Compound, Symmetry, System, Method, Remark, Static relative permittivity, experiment
half-Heusler TaPtGa, -, -, PBEsol, doubtful, 25.8, -
Cs2MgGeCl6, Fm-3m, -, PBEsol, -, 16.8, -
Ba2LaTaO6, C2/m, -2% (001) biaxial strain, r2SCAN, -, 32.2, "unstrained Ba(La0.5Ta0.5)O3 (alloy): static permittivity = 37 (ceramic, microwave)"
barium indate (Ba2In2O5), C2/m, -, r2SCAN, -, 15.1, -
LaCuS2, P3m1, pressure: 1 GPa, r2SCAN, -, 15.0, -
LaIrH6, R-3m, +2.4% (11-20) biaxial strain, r2SCAN, -, 32.1, -
beta-BaHfP2O8, -, -1.5% (0001) biaxial strain, r2SCAN, -, 10.5, -
strontium hexafluoroplumbate (SrPbF6), P312, -, PBEsol, -, 6.3, -
SrIn2SnO6, R3, keeping the CaIn2SnO6 lattice, r2SCAN, -, 10.7, -
Sr2AsBr, R-3m, +2.4% (0001) biaxial strain, r2SCAN, -, 12.4, -
BaHBrCl, Pm, "(001)-plane biaxial strain: +1%, cell clamped out of plane", r2SCAN, -, 8.6, -
Sr2ZnTe2F2, P-4m2, +1.2% (100) biaxial strain, PBEsol, -, 13.1, -
LuAlCO, P63mc, -, PBEsol, -, 18.7, -
KRbCdZn2Se4, Cm, keeping the KRbMgZn2Se4 lattice, r2SCAN, -, 13.5, -
KNaSnF6, P312, keeping the KNaTiF6 lattice, r2SCAN, -, 4.8, -
SrCaI2Br2, P-1, -, r2SCAN, -, 7.8, -
Rb6Au4BrCl, I4/mmm, -, r2SCAN, -, 8.1, -
thortveitite (scandium disilicate), C2/m, -1.2% (001) biaxial strain, PBEsol, -, 10.4, -
Be4Se3O, P-43m, -, LDA, -, 9.5, -
Rb3TaTe2Po2, Fmm2, -, r2SCAN, -, 8.0, -
Mg3CdSSeTe2, Cm, -, r2SCAN, -, 7.8, -
Zn4SSe3, P3m1, -1% biaxial strain in the (0001) plane, PBEsol, -, 9.6, -
BeLi2SnS4, I-4, -, PBEsol, -, 8.0, -
Sc3YO6, R-3, -, r2SCAN, -, 17.0, -
AcZn2PN4, I-42m, +0.75% biaxial strain in the (100) plane, PBEsol, -, 17.0, -
LiScAuAl, F-43m, -, LDA, doubtful, 24.0, -
Ga3AlPAs3, Pmm2, +1.5% biaxial strain in the (001) plane, r2SCAN+D4, -, 12.2, -
Al6N5P, P31m, -, PBEsol, -, 10.8, -
BeO, P42/mnm, +4.5% biaxial strain in the (110) plane, r2SCAN+D3(BJ), -, 7.5, unstrained BeO (P63mc): static permittivity = 6.7 (at 10 GHz)
orthorhombic perovskite yttrium indium oxide, -, pressure: 6 GPa, r2SCAN+D3(BJ)-ATM, -, 30.9, "YInO3 (hexagonal, P63cm) at ambient pressure: static permittivity = 10 (298 K, impedance analysis)"
rubidium magnesium chloride (RbMgCl3), Pm-3m, "(110)-plane biaxial strain: +1%, cell clamped out of plane", PBEsol, -, 10.2, -
SnS2, Fd-3m, +1.8% shear strain between [001] and [110], PBEsol, doubtful, 13.7, unstrained SnS2 (P-3m1): static permittivity = 6.2 (along c)